Crystal, Space group, Case, Method, Remark, Result, experiment
Co7Cu, #12, -1% uniaxial deformation along [001], vdW-DF-C09, -, net moment 1.4 μB/atom, -
YInN2, #123, "+2% equibiaxial strain in (001), other strain components zero", GGA-PBE, -, "density of states at the Fermi level 0.046 states/eV per atom; energy relative to the unstrained cell 11.15 meV/atom; mean in-plane stress, positive in tension 6.261 GPa", -
Sr2HfSnO6, #124, -, MS2, doubtful: it includes the strain energy of another functional's geometry, energy relative to the I4/m order 4.552 meV/atom, -
CoNi3B2, #42, (001) plane strained biaxially by +1.5%, r²SCAN, -, net moment 0.3 μB/atom, -
cubic PbHfO3, -, -, PET-OMAD-S (machine-learned potential), -, volume 14 Å³/atom, PbHfO3 (Pbam): volume 13.97 Å³/atom (diffraction)
zincblende AlAs, -, -, GGA-PBEsol, doubtful, volume 23 Å³/atom, volume 22.67 Å³/atom (diffraction)
ZrTiN2, #187, -, GGA-PBEsol, -, lattice constant a 3.048 Å; lattice constant c 5.255 Å; density 6.562 g/cm³; mean distance to the nearest neighbour 2.176 Å; shortest distance from Ti to its first shell of neighbours 2.156 Å; longest distance from Ti to its first shell of neighbours 2.156 Å, -
PbCd2ZnSe4, #156, -, PET-OMAD-S (machine-learned potential), -, volume 29 Å³/atom, -
YSc2InN4, #119, -, GGA-PBEsol, without LO-TO splitting, top optical phonon 509 cm-1, -
Ti3Bi, P63/mmc, -, GGA-PBEsol, -, volume 18 Å³/atom, -
PbHg3Zn2S6, P3m1, -, PET-MAD-S 1.6 (machine-learned potential), -, volume 25 Å³/atom, -
MgZnS10, #12, in the unit cell of MgCdS10, PBE+D3(BJ), -, calculated smallest direct gap 0.940 eV, -
Ti2ZrMoC4, #12, (001) plane strained biaxially by +2.25%, PET-OMat-S (machine-learned potential), -, volume 11 Å³/atom, -
In2GaAlO6, #8, (001) plane strained biaxially by +1%, GGA-PBEsol, -, lattice constant a 12.26 Å; lattice constant b 3.158 Å; lattice constant c 6.355 Å; density 5.951 g/cm³; mean distance to the nearest neighbour 1.942 Å; shortest distance from In to its first shell of neighbours 2.001 Å, -
LuLaTa2O8, #3, -, HSE, -, calculated band gap 5.6 eV, -
MnRhCd2, Fm-3m, -, GGA-PBE, -, lattice constant a 6.502 Å; density 9.245 g/cm³; mean distance to the nearest neighbour 2.816 Å, -
rutile TiO2, -, -, TASK, -, hole mass (harmonic mean over directions) 2.398 m_e, "TiO2 (anatase, I41/amd): hole mass 0.8 m_e (298 K)"
Be2NiCdAl2, Pm, at 12 GPa, GGA-PBE, -, density of states within about 0.4 eV of the Fermi level 0.314 states/eV per atom, -
Ga3AlO6, #146, "+2% equibiaxial strain in (0001), other strain components zero", AM05, -, calculated band gap 2.6 eV, "Al0.5Ga1.5O3 (alloy, monoclinic beta, C2/m): band gap 5.15 eV (film, XPS energy loss onset)"
Sn2TiGeS4Se4, #5, -, PBEsol0, -, calculated band gap 2.7 eV, -
Sn3N4, #159, -, r²SCAN, -, shear modulus (Hill average) 48.31 GPa; Young's modulus (Hill average) 128.5 GPa; elastic constant C11 193.5 GPa; elastic constant C12 96.22 GPa; elastic constant C13 89.18 GPa, "Sn3N4 (γ, spinel, Fd-3m): shear modulus 64 GPa (nanoindentation)"
HfTiC2, #59, (010) plane strained biaxially by +2.25%, SevenNet-l3i5 (machine-learned potential), -, volume 12 Å³/atom, -
Fe2PtCo9, P4/mmm, -, MACE-MPA-0 (machine-learned potential), -, lowest optical phonon at the zone centre (negative if imaginary) 87.31 cm⁻¹, -
ScNbSn4, #22, (010) plane strained biaxially by +3%, GGA-PBEsol, -, volume 22 Å³/atom, -
HfN, P63/mmc, "+1.6% uniaxial strain along [0001], other dimensions held", r²SCAN, without LO-TO splitting, top optical phonon 622 cm-1, -
Si2GeO6, #5, (001) plane strained biaxially by +0.8%, r²SCAN, -, "energy relative to the unstrained cell 0.168 meV/atom; mean in-plane stress, positive in tension 0.693 GPa", -
Pd2Ni2SiGe3, #6, (001) plane strained biaxially by +2%, r²SCAN, -, calculated band gap 0.0 eV, -
AlCu, #123, "+2.25% equibiaxial strain in (001), other strain components zero", r²SCAN, doubtful, energy relative to the unstrained cell 11.57 meV/atom, -
Cd2HfSnO6, #146, -, MACE-MPA-0 (machine-learned potential), -, volume 13 Å³/atom, -
Hf2SnO6, P-3m1, -, PW91, -, mean electron mass 0.62 m_e, -
ZnB4Sn, #47, at 8 GPa, r²SCAN, -, volume 10 Å³/atom, -
Sr2CaTi2O7, I4mm, +1.5% biaxial strain in the (100) plane, revPBE, -, mean electron mass 0.62 m_e, -